Computed values

## MgZn3O4 [P3m1], neutral Zn-on-Mg antisite, 32-atom cell
BLYP results
calculated widest gap near the Fermi level: 1.316 eV
calculated gap between filled and empty levels: 1.316 eV
observed: Mg0.25Zn0.75O (alloy, wurtzite, P63mc): band gap = 3.8 eV (film, 300 K, optical absorption)

## sodium manganese(III) oxide [P-1, #2], Mn-site Pt, 1 in 8
DFT-r2SCAN results
calculated widest gap near the Fermi level: 1.448 eV
calculated gap between filled and empty levels: 0.380 eV

## ordered Zr<sub>0.5</sub>Ti<sub>0.5</sub>O<sub>2</sub> [I-4m2, #119], neutral Ti-site vacancy, 30-atom cell
DFT (LDA) results
calculated widest gap near the Fermi level: 1.523 eV
calculated gap between filled and empty levels: 1.288 eV
observed: undoped Zr0.5Ti0.5O2 (alloy, Pbcn): band gap = 3.65 eV (diffuse reflectance at room temperature)

## Cd3Zn3TeS2Se3 [P31m], neutral Te-on-Se antisite, 36-atom cell
vdW-DF-C09 results
calculated widest gap near the Fermi level: 0.960 eV
calculated gap between filled and empty levels: 0.960 eV

## wurtzite aluminium nitride [P6<sub>3</sub>mc, #186]
HSE06@PBE results
calculated widest gap near the Fermi level: 5.541 eV
calculated gap between filled and empty levels: 5.541 eV
observed: band gap = 6.2 eV (wurtzite, 300 K, direct)

## GeSi5N8 [I-4], neutral H interstitial, 56-atom cell
DFT-r2SCAN results
remark: doubtful: a missing or small moment may come from starting with too little spin, or none
calculated widest gap near the Fermi level: 3.648 eV
calculated gap between filled and empty levels: 0.000 eV

## ScInAl<sub>2</sub>O<sub>6</sub> [R3, #146]
DFT-PBEsol results
calculated widest gap near the Fermi level: 3.771 eV
calculated gap between filled and empty levels: 3.771 eV

## dolomite-type Mg<sub>0.5</sub>Cd<sub>0.5</sub>CO<sub>3</sub>
PBE+D3 results
calculated widest gap near the Fermi level: 3.780 eV
calculated gap between filled and empty levels: 3.780 eV